{"compound": "CsKHCl", "space_group": "P4mm", "method": "DFT (PBEsol)", "a [angstrom]": 4.348, "c [angstrom]": 6.887}
{"compound": "Y6AlGaC2", "space_group": "Fm-3m", "method": "r2SCAN meta-GGA", "a [angstrom]": 9.743}
{"compound": "Cd3Zn3S5Se", "space_group": "P3m1", "method": "DFT (PBEsol)", "a [angstrom]": 3.977, "c [angstrom]": 19.69}
{"compound": "alpha-Fe", "observed": "a = 2.87 Å (approximate)", "method": "DFT (PBE)", "a [angstrom]": 2.830}
{"compound": "InGaN2", "space_group": "Cm", "system": "C substituting for N (site 6 of 6), 1 in 18", "method": "r2SCAN meta-GGA", "a [angstrom]": 12.32, "cell length b [angstrom]": 3.368, "c [angstrom]": 8.067, "⟨d⟩ from the doped site to its 4 NNs [angstrom]": 2.092, "lattice volume change on a per-atom basis [%]": 0.578}
{"compound": "SnGe2Si3N8", "space_group": "C2/m", "system": "In substituting for Ge, 12.5% In", "method": "DFT (PBEsol)", "a [angstrom]": 10.03, "cell length b [angstrom]": 5.748, "c [angstrom]": 5.809, "⟨d⟩ from the doped site to its 6 NNs [angstrom]": 2.172, "lattice volume change on a per-atom basis [%]": 1.399}
{"compound": "Zr2HfSiO8", "space_group": "Cmmm", "system": "vanadium-on-Hf substitution, 1 out of 4", "method": "DFT (PBE)", "a [angstrom]": 6.670, "cell length b [angstrom]": 6.642, "c [angstrom]": 6.231, "⟨d⟩ from the doped site to its 6 NNs [angstrom]": 2.000, "lattice volume change on a per-atom basis [%]": -1.386}
{"compound": "CdHgBr4", "space_group": "P-4m2", "system": "Ag-on-Cd substitution, (001)-oriented, in-plane biaxial strain of +2%, 1 of 4 sites doped", "method": "PBE+D3(BJ)", "a [angstrom]": 4.257, "c [angstrom]": 10.91, "⟨d⟩ from the doped site to its 4 NNs [angstrom]": 2.632, "lattice volume change on a per-atom basis [%]": -1.216}
{"compound": "2H-SnS2", "space_group": "P-3m1", "observed": "a = 3.66 Å (C6 (CdI2 type)), density = 4.5 g/cm³ (288 to 298 K)", "method": "r2SCAN+D3(BJ)", "a [angstrom]": 3.659, "c [angstrom]": 5.954, "D_calc [g/cm^3]": 4.397, "mean NN distance [angstrom]": 2.569, "mean S–neighbor distance (3 nearest neighbors) [angstrom]": 2.569}
{"compound": "Fe5B2Si", "space_group": "I4/mcm", "observed": "a = 5.551, c = 10.336 Å (tetragonal Cr5B3 type, 300 K, powder XRD)", "method": "DFT-LDA", "a [angstrom]": 5.412, "c [angstrom]": 9.888}
{"compound": "Ga2Al2NP3", "space_group": "Pm", "system": "S-on-P substitution (site 1 of 3), with 16.7% sulfur", "method": "DFT (PBE)", "a [angstrom]": 6.409, "cell length b [angstrom]": 3.757, "c [angstrom]": 6.443, "⟨d⟩ from the doped site to its 4 NNs [angstrom]": 2.424, "lattice volume change on a per-atom basis [%]": 0.274}
{"compound": "SrSnP", "space_group": "P4/nmm", "observed": "a = 4.345, c = 8.942 Å (NbCrN type)", "method": "r2SCAN meta-GGA", "a [angstrom]": 4.380, "c [angstrom]": 8.983}